Simulation summary

Crystal	Space group	Case	Theory	Remark	Atomic volume [Å3/atom]	lab value
GaAl2P3	I-4m2	-	PBEsol	-	20.3	-
orthorhombic Si7C	Pmm2	-1.6% uniaxial deformation along [100]	r2SCAN	-	17.1	-
TaAu	P4/nmm	2 + 2 superlattice	LDA	-	16.8	-
2H-WS2	P63/mmc	+1.5% uniaxial strain along [11-20]	r2SCAN+D3(BJ)	-	18.1	unstrained WS2 (P63/mmc): volume 17.68 Å³/atom (diffraction)
tetragonal AuPd5As	P4/mmm	-	r2SCAN	-	16.0	-
rhombohedral KYS2	R-3m	+1% equibiaxial strain in (11-20)	HSE06	-	26.3	unstrained KYS2 (R-3m): volume 25.54 Å³/atom (293 K, diffraction)
tetragonal CaMg2NP	P4/mmm	-	AM05	-	16.6	-
cubic HfAu3S4	P-43m	-	r2SCAN	-	26.5	-
hexagonal Ti4GePN2	P-6m2	-	r2SCAN	-	12.5	-
rhombohedral Hg3MgSe2Te2	R3m	-	optPBE-vdW	-	33.2	-
orthorhombic Pb2SnS3	Immm	-	r2SCAN+rVV10	-	25.6	-
LiInSe2	I41/amd	-	SevenNet-l3i5 (machine-learned potential)	-	22.6	-
RhPtZnIn	Pmmm	-	r2SCAN+D3(BJ)-ATM	-	15.3	-
cubic Cs2ZnPbCl6	Fm-3m	-	PBEsol	-	29.1	-
tetragonal CaPtGeSi2	I4mm	-	optB88-vdW	-	18.8	-
VIrGe	F-43m	-	PET-OMat-S (machine-learned potential)	-	16.6	-
cubic CrIr3	Pm-3m	+3% uniaxial deformation along [111]	optB86b-vdW	-	14.0	-
rhombohedral Li4SrBi2	R-3m	-	LDA	-	22.9	-
MgTiZn	P4/nmm	-	SOGGA11	-	18.9	-
orthorhombic TaMo3	Cmcm	-	HSE06	-	15.9	-
monoclinic ZnGaAlS2O2	C2	-1% equibiaxial strain in (001)	B1WC	-	15.9	-
MgCuZn2	P63/mmc	-	PET-MAD-S 1.6 (machine-learned potential)	-	15.3	-
MgNiO2	I41/amd	+2% biaxial strain in the (001) plane	rigid-ion Morse (force field)	not the ground state	9.6	-
tetragonal La2ZnO2	I4/mmm	-	SevenNet-l3i5 (machine-learned potential)	-	23.1	-